{"formula": "ZnSiO₃ ilmenite", "xc": "HSE06@PBE", "calculated smallest direct gap [eV]": 6.069}
{"formula": "MgZn₅O₆", "sg": "P3m1", "case": "ε_biax = +2% in the (0001) plane", "xc": "PBEsol", "lattice constant a [Å]": 3.312, "lattice constant c [Å]": 15.25, "density [g/cm³]": 5.127, "mean distance to the nearest neighbour [Å]": 1.988, "shortest distance from O to its first shell of neighbours [Å]": 1.980, "longest distance from O to its first shell of neighbours [Å]": 1.998}
{"formula": "BiFeO₃", "sg": "R3c", "case": "ε_biax = -0.5% in the (0001) plane", "experimental value": "unstrained BiFeO3 (R3c): volume 12.47 Å³/atom (295 K, diffraction)", "xc": "PET-OMat-S (machine-learned potential)", "remark": "not the ground state", "volume [Å³/atom]": 13}
{"formula": "GeSiO₄", "sg": "I4₁md", "case": "+2.25% [001] uniaxial strain", "xc": "PBE0@PBE", "calculated smallest direct gap [eV]": 5.494}
{"formula": "zinc-blende GaN", "sg": "F-43m", "case": "at 4.5 GPa", "experimental value": "GaN (cubic, F-43m) at ambient pressure: band gap 3.3 eV", "xc": "HSE06@PBE", "calculated band gap [eV]": 2.9}
{"formula": "CaZnO₂", "sg": "I4₁/amd", "xc": "r2SCAN", "volume [Å³/atom]": 12}
{"formula": "Rb₂Pd₃Se₄", "sg": "Fddd", "case": "-1% [010] uniaxial strain", "xc": "PBEsol", "longest distance from Rb to its first shell of neighbours [Å]": 4.193, "mean transverse strain [%]": 0.356}
{"formula": "PtNiAuZn", "sg": "F4̄3m", "xc": "PBE", "volume [Å³/atom]": 15}
{"formula": "Au₂P₃", "sg": "C2/m", "xc": "r2SCAN", "shortest distance from P to its first shell of neighbours [Å]": 2.202, "longest distance from P to its first shell of neighbours [Å]": 2.350}
{"formula": "Ge₂Si", "sg": "Imma", "xc": "PBEsol", "calculated band gap [eV]": 0.3}
{"formula": "Ge₃Hf₃N₈", "sg": "P6̄", "xc": "HSE06@PBE", "calculated band gap [eV]": 2.9}
{"formula": "SnGeO₄", "sg": "Cmmm", "case": "+0.5% [100] uniaxial strain", "xc": "CHGNet 0.3.0 (machine-learned potential)", "lowest optical phonon at the zone centre (negative if imaginary) [cm⁻¹]": 103.0}
{"formula": "TlAlSSe", "sg": "R3m", "case": "ε_biax = +2.25% in the (0001) plane", "xc": "r2SCAN", "energy relative to the unstrained cell [meV/atom]": 8.205, "mean in-plane stress, positive in tension [GPa]": 2.589}
{"formula": "Zr₂NiAs₂", "sg": "P6₃/mmc", "xc": "PBE", "volume [Å³/atom]": 18}
{"formula": "TiSiN₂O", "sg": "P2₁", "case": "(001) plane strained biaxially by +4.5%, remaining dimensions unchanged", "xc": "r2SCAN", "mean in-plane stress, positive in tension [GPa]": 12.79}
{"formula": "ZrTi₂N₃", "sg": "I4/mmm", "xc": "PBE", "density of states within about 0.2 eV of the Fermi level [states/eV per atom]": 0.388}